First-principles data

In3Ga2N5 (R3m, #160), sulfur-on-nitrogen substitution (S(N)) (site 3 of 5), with 20% sulfur / r2SCAN / ⟨d⟩ from the doped site to its 4 NNs: 2.582 angstrom / per-atom volume change ΔV/V0: 24.28 %
Fe4Pt3Ni (P4/mmm, #123), (110) slab, 3.8 Å thin film / PBEsol+SOC / mean density of states in a window of roughly ±0.2 eV centred on EF: 1.064 states/eV per atom / highest spin moment of any atom: 3.013 μB / highest atom-resolved orbital moment mL in absolute value: 0.079 μB
V2W5 (C2/m, #12) / HISS / mean density of states in a window of roughly ±0.2 eV centred on EF: 0.349 states/eV per atom
BaBi2F12 (P-1, #2), 2D form, 1L nanosheet / HISS (remark: doubtful) / directional harmonic mean hole mass ⟨1/mh*⟩⁻¹: 5.308 m_e
RbInPo (Cmcm), (110) surface, 8.9 Å film / MS0 (remark: doubtful: it includes the strain energy of another functional's geometry) / surface energy σ: 0.36 J m-2
ZrTa3C4 (I4/mmm, #139) / WC / mean density of states in a window of roughly ±0.4 eV centred on EF: 0.299 states/eV per atom
Sc4AgIn2Ga (R-3m, #166), (10-10) slab, 7.0 Å thin film / r2SCAN / E_vac − EF: 3.65 eV
Ge8SSe3Te4 (Pm, #6) / rVV10 / theoretical max. energy gap near EF: 0.727 eV / theoretical energy separation between the highest filled and lowest empty states: 0.727 eV
MgZn4Se4Te (Cm), (010) surface, 4.1 Å film / HSE06 / surface energy σ: 0.27 J m-2
CsKTe3 (Cmc2_1, #36) / PBEsol (remark: doubtful) / directional harmonic mean hole mass ⟨1/mh*⟩⁻¹: 0.543 m_e
BaCF (C2/m), (010) surface, 8.7 Å film / HISS / theoretical direct band gap: 4.672 eV
TaRuPtPd (Pmmm, #47), neutral platinum on the tantalum site (Pt(Ta)), 32-site supercell / r2SCAN / average outward relaxation of the first-neighbor shell around the defect: 0.019 angstrom / maximum host-atom displacement: 0.044 angstrom
In3Ga5Se4S4 (Pm, #6) / rVV10 / average volume per atom: 26.0 Å³ per atom
InAlCl6 (C2), sheet, 2 layers / rVV10 / energy of cleavage: 0.24 J m-2
MgHgTe2 (C2/c), Al substituting for Mg, 12.5% Al / r2SCAN / unit cell dimension a: 7.450 angstrom / b: 4.852 angstrom / c-axis length: 14.33 angstrom / ⟨d⟩ from the doped site to its 4 NNs: 2.650 angstrom / per-atom volume change ΔV/V0: -3.346 %
CsZnI3 (C2/m, #12), (110) slab, 8.2 Å thin film / r2SCAN / theoretical direct band gap: 4.024 eV
CsRb2Ag3As2 (R-3m) / HSE06 / theoretical max. energy gap near EF: 1.883 eV / theoretical energy separation between the highest filled and lowest empty states: 1.883 eV
Ba7YAu2Ga2 (I4/mmm, #139), close dopant pair / r2SCAN / mean density of states in a window of roughly ±0.4 eV centred on EF: 0.927 states/eV per atom
BaAuSn3 (I4mm, #107) / r2SCAN / average volume per atom: 28.6 Å³ per atom; vs experimental value: volume 27.75 Å³/atom (293 K, diffraction)
β′-molybdenum trioxide, zinc-on-molybdenum substitution (Zn(Mo)) (site 2 of 2), site fraction 1/8 / AM05 / net spin magnetisation per cell: 4 μB / highest spin moment of any atom: 1.384 μB
dititanium carbide (I4_1/amd, #141), germanium-on-carbon substitution (Ge(C)), site fraction 1/8 / PBEsol / substitution energy: 3.23 eV
Sc2Zr3Zn2 (R3m), (11-20) surface, 9.5 Å film / HSE06 (remark: doubtful: the average over energy may be far from the value at the Fermi level itself, and can even change the other way) / mean density of states in a window of roughly ±0.2 eV centred on EF: 0.673 states/eV per atom
SrPd3CuAg (P6_3/mmc, #194) / MACE-MPA-0 (machine-learned potential) / GH: 40.67 GPa / E_VRH: 105.4 GPa / highest Gamma-point phonon wavenumber of the calculated cell: 235.5 1/cm / mixing energy relative to SrPd3Cu2 and SrPd3Ag2 in the P6/mmm structure: 25.36 meV/atom / Hill-averaged Poisson ratio: 0.295 / longitudinal sound velocity vl (polycrystalline): 4.106 km/s
Nb2AsP (Pc, #7), hafnium-on-niobium substitution (Hf(Nb)) (next to 1 As and 5 P), site fraction 1/16 / r2SCAN (remark: doubtful: it includes the strain energy of another functional's geometry) / substitution energy: -0.20 eV
Nb12MoAl3 (Pmmm, #47), neutral niobium vacancy (V(Nb)) (site 5 of 5), 32-site supercell / PBEsol / mean density of states in a window of roughly ±0.4 eV centred on EF: 0.977 states/eV per atom
SrCaHgP2 (Cmc2_1, #36), barium-on-strontium substitution (Ba(Sr)), site fraction 1/6 / HSE06 (remark: doubtful: it includes the strain energy of another functional's geometry) / substitution energy: -0.05 eV
CsClF2 (Pnnm, #58), (010) slab, 7.6 Å thin film / PBEsol / ionization potential (IP): 6.94 eV
Fe2SnBiO6 (R3, #146), iridium-on-iron substitution (Ir(Fe)) (3-fold site), site fraction 1/8 / HSE06 (remark: not the ground state; doubtful: the cells may be in different spin or electronic states, so their differences needn't come from the stated change) / substitution energy: 2.77 eV
stannite copper zinc germanium sulfide (I-42m, #121), iron-on-germanium substitution (Fe(Ge)), site fraction 1/4 / HSE06 / theoretical max. energy gap near EF: 1.137 eV / theoretical energy separation between the highest filled and lowest empty states: 0.000 eV / net spin magnetisation per cell: 4 μB / highest spin moment of any atom: 3.804 μB; vs experimental value: undoped Cu2ZnGeS4 (stannite, I-42m): band gap 2.25 eV (300 K, direct)
Rh2Zn4GeSi (P-6m2), (11-20) surface, 10.2 Å film / r2SCAN+SOC (remark: doubtful: the cells may differ in a second way, such as a distortion that only some of them made, so their differences needn't come from the stated change) / mean density of states in a window of roughly ±0.2 eV centred on EF: 0.319 states/eV per atom
Zr6CoSn2 (P-62m, #189), neutral zirconium vacancy (V(Zr)) (14-fold site), 27-site supercell / r2SCAN / average outward relaxation of the first-neighbor shell around the defect: -0.048 angstrom / maximum host-atom displacement: 0.173 angstrom
Y5Ge3 (P6_3/mcm, #193), calcium-on-yttrium substitution (Ca(Y)) (8-fold site), site fraction 1/20 / PBEsol / mean density of states in a window of roughly ±0.4 eV centred on EF: 0.610 states/eV per atom